First-principles data

PBE run on Ir2ZnB2 [I4/mmm], (101) surface, 11.6 Å film finished: work function = 4.58 eV
LDA run on YAl2Ge2 [P-3m1], (11-20) surface, 6.4 Å film finished: work function = 4.11 eV
PBE run on YSc5N6(100) [C2/m, #12], 14.6-Å-thick slab finished: work function = 3.26 eV
PBEsol+D3(BJ) run on Mg2ZnO3(100) [P21/m, #11], 15.3-Å-thick slab finished: work function = 5.34 eV
PBE run on MoP2 [Cmc21], (010) surface, 5.6 Å film finished: work function = 5.02 eV
r²SCAN run on B11 TiAg(100) [P4/nmm, #129], 5.7-Å-thick slab finished: work function = 3.59 eV
PBE run on CoNiGeSi(010) [Pmn21, #31], 16.0-Å-thick slab finished: work function = 4.69 eV
PBEsol run on TaNbC2(11-20) [R-3m, #166], 4.7-Å-thick slab finished: work function = 4.16 eV
PBE run on α-Bi(0001), 11.6-Å-thick slab finished: work function = 3.95 eV; vs observed: Bi (R-3m): work function = 4.17 eV (contact potential)
PBEsol run on WPtPd(100) [Imm2, #44], 4.1-Å-thick slab finished: work function = 5.00 eV
PBEsol run on α-Ti(0001), 13.9-Å-thick slab finished: work function = 4.46 eV; vs observed: work function = 4.45 eV ((0001) face)
PBE run on MnP-type NiSi(100) [Pnma, #62], 7.7-Å-thick slab finished: work function = 4.63 eV; vs observed: NiSi (Pnma): work function = 4.84 eV (approximate value)
HSE06 run on Hf4S3Te5, nanosheet (remark: doubtful: the step to a band edge, which was taken from another method's bands, may not hold here) finished: work function = 4.79 eV
r²SCAN run on hcp Cu(0001) [P63/mmc, #194], 6.2-Å-thick slab finished: work function = 4.79 eV; vs observed: Cu (Fm-3m): work function = 4.46 eV (mean of literature values, contact potential)
PBE run on B2 RhAl(110) [Pm-3m, #221], 10.6-Å-thick slab finished: work function = 4.85 eV
PBE run on TiAu4(110) [I4/m, #87], 4.5-Å-thick slab finished: work function = 4.44 eV
PBEsol run on TaSiAs(100) [P4/nmm, #129], 10.4-Å-thick slab finished: work function = 4.54 eV
PBE run on Ru3RhCo2Al6(100) [P2/m, #10], 18.6-Å-thick slab finished: work function = 4.57 eV
PBEsol run on Heusler Co2MnGa(110) [Fm-3m, #225], 6.0-Å-thick slab finished: work function = 4.75 eV
PBEsol run on HfMoN2(11-20) [P-6m2, #187], 4.4-Å-thick slab finished: work function = 3.93 eV
r2SCAN+rVV10 run on C49 ZrSi2(001), 9.1-Å-thick slab finished: work function = 4.48 eV; vs observed: ZrSi2 (Cmcm): work function = 3.9 eV (approximate mid-value of reported values)
r2SCAN+rVV10 run on TiNiSi2(100) [Pmn21, #31], 3.8-Å-thick slab finished: work function = 4.62 eV
PBE run on Nb4TeS3Se4, sheet finished: work function = 4.86 eV
PBEsol run on IrIn2(010) [Fddd, #70], 7.5-Å-thick slab finished: work function = 4.38 eV
PBEsol run on InVC2(11-20) [R3m, #160], 5.1-Å-thick slab finished: work function = 4.08 eV
rSCAN run on LiC6(10-10) [P6/mmm, #191], 3.7-Å-thick slab finished: work function = 6.47 eV
PBE run on Ba3Cd2Sb4 [C2/m], (010) surface, 9.9 Å film (remark: doubtful) finished: work function = 3.34 eV
r²SCAN run on MnFe6 [C2/m], (100) surface, 8.7 Å film finished: work function = 4.23 eV
PBEsol run on rock-salt ScBi(110) [Fm-3m, #225], 14.7-Å-thick slab finished: work function = 4.12 eV
PBE run on ZrTiVN3(11-20) [P3m1, #156], 7.6-Å-thick slab finished: work function = 2.79 eV
PBE run on CuTiSn(10-10) [P63mc, #186], 11.5-Å-thick slab finished: work function = 4.50 eV
PBE+D3 run on Si5C, thin film exposing the (11-20) face, approximately 7 Å thick, {110} in cubic notation finished: work function = 4.78 eV